Simulation summary

HSE06+D3 predicts that Cu2MgSiSe4 (#31) has a formation energy of -0.65 eV per atom. vdW-DF-cx predicts that ScInS3 (Cmc21) has a formation energy of -1.26 eV per atom. r2SCANh gives VSbO5 (#9) a theoretical band gap of 3.41 eV. r2SCAN meta-GGA gives Al5Sb3Te3 (Pmm2) a formation energy of -0.39 eV per atom. the Bethe-Salpeter equation (on r2SCAN's bands) predicts that olivine-type Ca2GeS4 has a binding energy of the lowest singlet exciton by the Bethe-Salpeter equation of 0.657 eV, a height of the lowest singlet exciton above the lowest triplet of 198.3 meV, a best-polarised oscillator strength of the first bright exciton of 0.4 per nm³, a total oscillator strength of the first bright exciton of 0.14 per nm³, a separation of the lowest singlet from the first that isn't dark of 0.000 meV and a height of the first bright exciton above the lowest singlet of 352 meV. DD-RSH-CAM with spin-orbit coupling predicts that MgSiAsP (I212121) has a theoretical band gap of 2.01 eV. HSE06 hybrid DFT predicts that ordered Mg0.5Zn0.5O (#26) has a formation energy of -2.13 eV per atom. r2SCAN meta-GGA predicts that HfO2 (Pbcn) has a volume of 12.2 Å³ per atom. In experiments on HfO2 (P21/c), the volume is 11.53 Å³/atom (diffraction). r2SCAN meta-GGA gives cubic pyrochlore yttrium digermanate a lattice thermal conductivity in its best direction at 300 K by the Boltzmann equation in r2SCAN of 7.61 W/(m K) and a rise in the lattice thermal conductivity in r2SCAN at 300 K with one isotope of each element of 0.39 %. r2SCAN meta-GGA gives ordered Sc3Se0.5S1.5 (#11) a bulk modulus of 87 GPa. GGA-PBEsol predicts that the Sc-Cd-In compound ScCdIn2 (#123) has a phonon-limited resistivity at 300 K along the best direction of 9.15 μΩ cm, a ratio of the highest to the lowest resistivity by direction of 1.10, a phonon-limited resistivity at 77 K by Ziman's formula of 1.71 μΩ cm, a rise of the phonon-limited resistivity with temperature at 300 K of 0.355 % per K, a Drude lifetime of the electrons at 300 K of 18.8 fs and a plasma energy in PBEsol of 5.16 eV. r2SCAN meta-GGA predicts that the (10-10) facet of potassium aluminum titanium oxide KAlTiO4 (#159) has a surface energy of 1.06 J/m². r2SCAN meta-GGA predicts that CuAl2-type Ta2Ni (#140) (wavelength: 633, thickness: 10) has a yellowness b* of 7, a chroma C* of 7, a share of sunlight that a flat surface absorbs of 39 %, a transmittance of daylight through a film 10 nm thick of 19 %, a width of the hyperbolic range of photon energy of 0.00 eV and a contrast of the reflectance between polarisations at 633 nm of 4 points. r2SCAN meta-GGA gives CaGa12O19 (P63mc) a volume of 10.3 Å³ per atom. r2SCAN meta-GGA predicts that Sm3ZnO (Cmcm) has a spread of the superconducting gap over the Fermi surface in r2SCAN, with any correction for spin-orbit coupling of 46 %, a London penetration depth without defects in r2SCAN, with any correction for spin-orbit coupling of 92 nm, a coherence length without defects in r2SCAN, with any correction for spin-orbit coupling of 211 nm, a product of λ and the phonons' mean square energy in r2SCAN, with any correction for spin-orbit coupling of 112 meV² and a logarithmic mean energy of the phonons that couple in r2SCAN, with any correction for spin-orbit coupling of 10.6 meV. r2SCAN+rVV10 gives Hf3GeN (#63) a net magnetic moment of 0.00 μB per atom. Boltzmann equation in r2SCAN predicts that the strontium phosphide Sr3P14 (#14) has a share of the lattice thermal conductivity that is tunnelling between modes at 300 K by the Boltzmann equation in r2SCAN of 29.76 %, a ratio of the best direction's lattice thermal conductivity to the worst's at 300 K by the Boltzmann equation in r2SCAN of 1.66, a lattice thermal conductivity in its worst direction at 300 K by the Boltzmann equation in r2SCAN of 0.43 W/(m K), a mean width of the phonons, as a share of their frequency, at 300 K by the Boltzmann equation in r2SCAN of 3.10 % and a mean lattice thermal conductivity at 300 K by the Boltzmann equation in r2SCAN of 0.56 W/(m K). r2SCAN+rVV10 predicts that the (101) facet of magnesium zinc tin arsenide MgZnSn2As4 (#82) (remark: may be polar) has a surface energy of 0.92 J/m². r2SCAN meta-GGA predicts that PdTe2 (P-3m1) has a root-mean-square Fermi velocity of 7.82 10⁵ m/s, a plasma frequency along a of 5.76 eV, a plasma frequency along b of 5.76 eV and a plasma frequency along c of 5.26 eV. DD-r2SCANH with spin-orbit coupling predicts that the gallium aluminum oxide Ga2Al4O9 (#12) has an excess of the least direct gap over the band gap by DD-r2SCANH of 0.10 eV. HSE06 hybrid DFT gives the copper mercury gallium sulfide CuHg2GaS4 (#82) a theoretical least direct gap of 0.98 eV. r2SCAN meta-GGA gives BaCaO2 (Pnma) an electronic permittivity by r2SCAN of 3.79. revTPSS predicts that the copper cobalt sulfide CuCo5S8 (#216) has a density of 4.96 g/cm³ and a states at Fermi level of 0.32 per eV per atom. PBE0 predicts that the barium strontium oxide BaSr2O3 (#164) has a theoretical band gap of 4.90 eV.